Simulation summary

With PBEsol, we obtain for NiSnTe2 (R-3m) an elastic Debye temperature θ$_D$ of 229.1 K.
With r²SCAN, we obtain for Sb$_4$AlN$_5$ (R3m) (remark: without LO-TO splitting) a highest Γ-point phonon frequency of 724 cm^-1.
Calculations on Ga$_2$BiSbSe$_8$ (Cmmm) with PBEsol yield a DOS within ~0.4 eV of E$_F$ of 0.739 states/eV per atom.
Calculations on Rh$_2$Ni$_2$Mg$_3$In (Fmmm) (+3% equibiaxial strain in (100)) with PET-MAD-S 1.6 (machine-learned potential) yield a total energy per atom referenced to zero strain of 13.33 meV/atom and an average in-plane normal stress (+ tensile, − compressive) of 4.730 GPa.
Calculations on K$_3$Na$_6$As$_2$P (Immm) (+3% equibiaxial strain in (010)) with PET-OMat-S (machine-learned potential) yield a total energy per atom referenced to zero strain of 4.615 meV/atom and an average in-plane normal stress (+ tensile, − compressive) of 0.947 GPa.
Calculations on Sc$_2$GeSb$_2$Te$_7$ (P$\bar{3}$m1) with r²SCAN (remark: doubtful: it includes the strain energy of another functional's geometry) yield a formation energy from the elements of -0.62 eV atom⁻¹.
With LDA, we obtain for CsScTe$_2$ (P6$_3$/mmc) a computed VBM–CBM gap of 0.59 eV.
Calculations on Zr$_2$Co$_2$BiSb (P$\bar{4}$m2) (superlattice period 2 + 2) with r²SCAN yield a calculated density of 9.123 g/cc, a ⟨d$_{NN}$⟩ of 2.640 Å, a lattice parameter a of 4.330 Å, a c-axis lattice parameter of 12.25 Å, an average nearest-neighbor distance around Bi (CN = 4) of 2.671 Å and an average nearest-neighbor distance around Sb (CN = 4) of 2.634 Å.
Calculations on Si$_5$Ge$_3$Sn$_2$ (R3m) with PBEsol (remark: without LO-TO splitting) yield a highest Γ-point phonon frequency of 467 cm^-1.
Calculations on aluminum selenide (R$\bar{3}$) with PBEsol yield a lowest q = 0 optical phonon frequency ν$_{opt}$ (minus sign if imaginary) of 101.0 cm^-1, a lattice thermal conductivity at room temperature, averaged over x, y and z of 3.875 W/(m K), a phonon thermal conductivity perpendicular to the c-axis at room temperature of 4.294 W/(m K), a lattice thermal conductivity κ$_L$ along c at room temperature of 3.038 W/(m K) and an isotopically pure lattice thermal conductivity κ$_{pure}$ at room temperature, averaged over x, y and z of 3.914 W/(m K).
Calculations on PdNi$_2$Al (P4/mmm) with PBEsol+DMFT yield a largest local d moment surviving at long times in the paramagnet of 0.225 Bohr magnetons, a largest instantaneous d-electron local moment of 1.008 Bohr magnetons and a quasi-particle mass in units of the bare band mass of 1.851.
Calculations on TiVCo$_2$Sb$_2$ (P$\bar{4}$m2) with r²SCAN yield a DOS within ~0.2 eV of E$_F$ of 0.419 states/eV per atom, a degree of spin polarisation around E$_F$ of 98.74 % and a largest local magnetic moment (spin contribution) of 1.610 Bohr magnetons.
With PET-OMat-S (machine-learned potential), we obtain for Cu$_2$CrGaO$_4$ (C2/m) an average volume per atom of 11.4 Å³/atom.
Calculations on L12 Ag$_3$In (shear strain of +3.6% between the [110] and [001] directions) with r²SCAN yield a ⟨d$_{NN}$⟩ of 2.924 Å, a smallest first-neighbour distance of silver of 2.924 Å and a maximum distance from Ag to its first-shell neighbors of 2.999 Å.
With r2SCAN+rVV10, we obtain for AlBN2 (Pm) (-1.5% biaxial strain in the (100) plane) an average volume per atom of 9.2 Å³/atom.
Calculations on K$_2$PdClBr$_3$ (Amm2) with r2SCAN+SOC yield a formation energy from the elements of -1.49 eV atom⁻¹.
Calculations on Ti$_2$S$_4$Br$_3$Cl (P1) with r2SCAN+D3(BJ) yield an average volume per atom of 23.4 Å³/atom.
With AM05, we obtain for GaIn2B2N5 (Cm) a computed VBM–CBM gap of 1.12 eV.
Calculations on ZrTi$_3$N$_4$O$_2$ (Amm2) with MACE-MPA-0 (machine-learned potential) yield a formation energy from the elements of -2.05 eV atom⁻¹.
With vdW-DF3-opt1, we obtain for TiVSi$_2$ (Pmc2$_1$) a computed VBM–CBM gap of 0.00 eV.
Calculations on SnGeSi (P3m1) with PBEsol yield a lattice parameter a of 4.141 Å, a c-axis lattice parameter of 20.57 Å, a calculated density of 4.770 g/cc and a ⟨d$_{NN}$⟩ of 2.488 Å.
With SCAN+rVV10, we obtain for Rb$_2$NbMnF$_6$ (Fm$\bar{3}$m) an effective mass of electrons of 0.47 m_0.
Calculations on strontium thioaluminate (I422) (+0.8% equibiaxial strain in (110)) with PET-OMat-S (machine-learned potential) yield a total energy per atom referenced to zero strain of 0.851 meV/atom and an average in-plane normal stress (+ tensile, − compressive) of 0.698 GPa.
With r²SCAN, we obtain for baddeleyite-type hafnia (under uniaxial strain of -3.6% in the [100] direction) a total energy per atom referenced to zero strain of 11.30 meV/atom and a uniaxial stress (+ tensile, − compressive) of -8.184 GPa.
Calculations on SrCdO2 (R-3m) with r²SCAN yield a calculated density of 6.432 g/cc, a ⟨d$_{NN}$⟩ of 2.444 Å, a lattice parameter a of 3.531 Å, a c-axis lattice parameter of 16.65 Å and an average of the 6 shortest interatomic distances from the Sr site of 2.512 Å.
Calculations on Ga$_2$Al$_2$N$_3$As (Pmm2) with r²SCAN yield an average volume per atom of 13.3 Å³/atom.
Calculations on inverse perovskite Sr$_3$SnO (+2.4% biaxial (001) strain at constant perpendicular cell length) with PBEsol yield a total energy per atom referenced to zero strain of 10.68 meV/atom and an average in-plane normal stress (+ tensile, − compressive) of 2.535 GPa.
Calculations on YLuNb$_2$O$_8$ (I$\bar{4}$) with WC yield an average volume per atom of 11.9 Å³/atom.
With PET-MAD-S 1.6 (machine-learned potential), we obtain for BaPdBi$_2$ (Cmcm) (remark: without LO-TO splitting) a highest Γ-point phonon frequency of 144 cm^-1.
With PBEsol, we obtain for scheelite-type barium tungstate (I4$_1$/a) (-2% equibiaxial strain in (001)) an ε(0) of 9.4. In experiments on unstrained BaWO4 (scheelite, I41/a), the static permittivity is 8.1 (ceramic, at microwave frequency).
With PBEsol+DMFT, we obtain for NbCo4Ga (F-43m) a largest local d moment surviving at long times in the paramagnet of 0.252 Bohr magnetons, a largest instantaneous d-electron local moment of 1.738 Bohr magnetons and a quasi-particle mass in units of the bare band mass of 1.473.
Calculations on sodium cobalt oxide (P4/nmm) with PBEsol (remark: not the ground state; doubtful: two programs disagree under PBEsol; without LO-TO splitting) yield a highest Γ-point phonon frequency of 772 cm^-1. When NaCoO2 (R-3m) is measured, the highest zone-centre phonon is 586 cm⁻¹ (powder, Raman scattering).